Ir₃Pt (Pm-3m) (using the Ni₃Pt cell parameters) was studied in GGA-PBEsol, where its elastic constant C44 equals 495.8 GPa, its Poisson's ratio (Hill average) equals 0.310, its longitudinal speed of sound in a polycrystal equals 7.184 km/s, its transverse speed of sound in a polycrystal equals 3.772 km/s and its elastic Debye temperature equals 553.6 K. GeS (R3m) was studied in LDA, where its elastic constant C44 equals 60.81 GPa, its Poisson's ratio (Hill average) equals 0.208, its longitudinal speed of sound in a polycrystal equals 4.983 km/s, its transverse speed of sound in a polycrystal equals 3.025 km/s and its elastic Debye temperature equals 373.8 K. MgZnSeTe (R3m) was studied in PET-OMat-S (machine-learned potential), where its elastic constant C44 equals 14.73 GPa, its Poisson's ratio (Hill average) equals 0.311, its longitudinal speed of sound in a polycrystal equals 3.938 km/s, its transverse speed of sound in a polycrystal equals 2.061 km/s and its elastic Debye temperature equals 224.9 K. YTlO3 (R32) was studied in SevenNet-0 (machine-learned potential), where its elastic constant C44 equals 35.57 GPa, its Poisson's ratio (Hill average) equals 0.359, its longitudinal speed of sound in a polycrystal equals 4.713 km/s, its transverse speed of sound in a polycrystal equals 2.212 km/s and its elastic Debye temperature equals 300.3 K. In₅GaP₅Sb (P3m1) was studied in r²SCAN, where its elastic constant C44 equals 25.66 GPa, its Poisson's ratio (Hill average) equals 0.289, its Vickers hardness (empirical estimate) equals 4.671 GPa, its longitudinal speed of sound in a polycrystal equals 4.641 km/s, its transverse speed of sound in a polycrystal equals 2.526 km/s and its elastic Debye temperature equals 282.2 K. Within GGA-PBE, GeTaCSn (P3m1) is found to have an elastic constant C44 of 23.15 GPa. Within CHGNet 0.3.0 (machine-learned potential), Fe₃TeO₆ (R3) is found to have an elastic constant C44 of 27.18 GPa, a Poisson's ratio (Hill average) of 0.391, a longitudinal speed of sound in a polycrystal of 5.125 km/s, a transverse speed of sound in a polycrystal of 2.167 km/s and an elastic Debye temperature of 320.7 K. YAlO3 (R-3) was studied in SevenNet-0 (machine-learned potential), where its elastic constant C44 equals 71.92 GPa. Fe₂PtNi₉ (P4/mmm) was studied in EAM (force field), where its elastic constant C44 equals 116.6 GPa, its Poisson's ratio (Hill average) equals 0.323, its longitudinal speed of sound in a polycrystal equals 5.111 km/s, its transverse speed of sound in a polycrystal equals 2.614 km/s and its elastic Debye temperature equals 390.2 K. Within MACE-MPA-0 (machine-learned potential), WCo₃GeSi₃ (R3) is found to have an elastic constant C44 of 92.16 GPa. Within PET-OMAD-S (machine-learned potential), Ga5PSb4 (R3m) is found to have an elastic constant C44 of 24.26 GPa. Within PET-OMat-S (machine-learned potential), NiCoRuAl₃ (P4mm) is found to have an elastic constant C44 of 114.2 GPa. In₂AlAs₂Sb (P3m1) was studied in SevenNet-0 (machine-learned potential), where its elastic constant C44 equals 13.43 GPa, its Poisson's ratio (Hill average) equals 0.344, its Vickers hardness (empirical estimate) equals 2.434 GPa, its longitudinal speed of sound in a polycrystal equals 3.703 km/s, its transverse speed of sound in a polycrystal equals 1.807 km/s and its elastic Debye temperature equals 195.3 K. Experiment gives unstrained SiO2 (P3121) a transverse speed of sound of 4.05 km/s (Voigt-Reuss-Hill average of measured elastic constants). Experiment gives unstrained SiO2 (amorphous) a Poisson's ratio of 0.17 (glass). Experiment gives unstrained SiO2 (amorphous, fused quartz) a Debye temperature of 496 K (from elastic constants, ultrasonic). Experiment gives unstrained SiO2 (phase not stated) a longitudinal speed of sound of 5.9 km/s (ceramic, density 2.63 g/cm3, plate impact tests). SiO₂ (P4₂/mnm) (using the GeO₂ cell parameters) was studied in SevenNet-0 (machine-learned potential), where its elastic constant C44 equals 104.1 GPa, its Poisson's ratio (Hill average) equals 0.111, its longitudinal speed of sound in a polycrystal equals 7.817 km/s, its transverse speed of sound in a polycrystal equals 5.171 km/s and its elastic Debye temperature equals 788.7 K. NbWAl₁₀ (P312) was studied in MACE-MPA-0 (machine-learned potential), where its elastic constant C44 equals 80.03 GPa. Within GFN1-xTB (tight binding), Al₅P₄As (I-4) is found to have an elastic constant C44 of 48.72 GPa.